DFT results

At the HSE06 hybrid DFT level, copper gold germanide (Cu2Au3Ge) in #65 (remark: doubtful: it relaxed to a cell whose proportions differ from the given one's by over 8%) shows a mean atomic volume of 15.7 A^3/atom.
At the revTPSS level, Sn2Ge3Si3 in Amm2 shows a mean atomic volume of 24.8 A^3/atom.
According to HSE06 hybrid DFT, Cs2NaInClF5 in #107 has a mean atomic volume of 20.5 A^3/atom.
At the MACE-MPA-0 (machine-learned potential) level, yttrium scandium sulfide (YSc2S3) in #164 shows a mean atomic volume of 18.8 A^3/atom.
According to DFT-LDA, Hf3Nb3Ge2Si in P-62m has a mean atomic volume of 17.4 A^3/atom.
According to r2SCAN meta-GGA, WMoRu5Ir in P1 has a mean atomic volume of 14.1 A^3/atom.
According to GGA-PBEsol, Cd2SnO4 in C2/m has a mean atomic volume of 13.4 A^3/atom. In experiments on Cd2SnO4 (Pbam), the volume is 12.51 Å³/atom (diffraction).
At the GGA-PBEsol level, intermetallic PtAu15 in #187 shows a mean atomic volume of 16.9 A^3/atom.
At the GGA-PBEsol level, calcium bismuth oxide (Ca4Bi2O) in #139 (+3% equibiaxial strain in (100)) shows a mean atomic volume of 27.0 A^3/atom.
At the GGA-PBEsol level, intermetallic Co3Al4 in #139 shows a mean atomic volume of 12.3 A^3/atom.
At the MACE-MPA-0 (machine-learned potential) level, intermetallic TaNb2Co8Al in #160 (-0.5% uniaxial strain parallel to [0001]) shows a mean atomic volume of 12.5 A^3/atom.
At the GGA-PBEsol level, intermetallic MgZrPd2 in #119 shows a mean atomic volume of 17.1 A^3/atom.
At the HSE06 hybrid DFT level, V4Mo in R-3m shows a mean atomic volume of 13.5 A^3/atom.
According to MACE-MPA-0 (machine-learned potential), zirconium hafnium molybdenum nitride (ZrHfMoN3) in #107 has a mean atomic volume of 11.5 A^3/atom.
At the r2SCAN meta-GGA level, barium strontium copper silicide (BaSrCu2Si2) in #187 shows a mean atomic volume of 23.8 A^3/atom.
According to GGA-PBEsol, CoAg4Cu3 in P3m1 has a mean atomic volume of 14.1 A^3/atom.
At the r2SCAN meta-GGA level, scandium aluminum oxide (Sc9Al3O2) in #164 (-2.4% uniaxial strain parallel to [11-20]) shows a mean atomic volume of 18.1 A^3/atom.
At the GGA-PBEsol level, half-Heusler ZrPdPb in #216 shows a mean atomic volume of 21.8 A^3/atom.
According to GGA-PBEsol, magnesium mercury beryllium telluride (MgHg2Be2Te5) in #160 (pressure: 4 GPa) has a mean atomic volume of 27.0 A^3/atom.
According to r2SCAN meta-GGA, copper silicide (Cu7Si2) in #164 (pressure: 6 GPa) has a mean atomic volume of 11.3 A^3/atom.
At the GGA-PBEsol level, PdAu2InBi in P3m1 shows a mean atomic volume of 23.8 A^3/atom.
According to MACE-MPA-0 (machine-learned potential), cubic Laves phase YCo2 in #227 (-0.8% equibiaxial strain in (111)) has a mean atomic volume of 15.3 A^3/atom. Experimentally, unstrained YCo2 (Fd-3m) has a volume of 15.65 Å³/atom (diffraction).
At the r2SCAN meta-GGA level, intermetallic MoCo2Ti in #119 (pressure: 10 GPa) shows a mean atomic volume of 12.3 A^3/atom.
According to HSE06 hybrid DFT, Sn2SiSe3S in Cm (Cm order with 33% unlike pairs) has a mean atomic volume of 30.6 A^3/atom.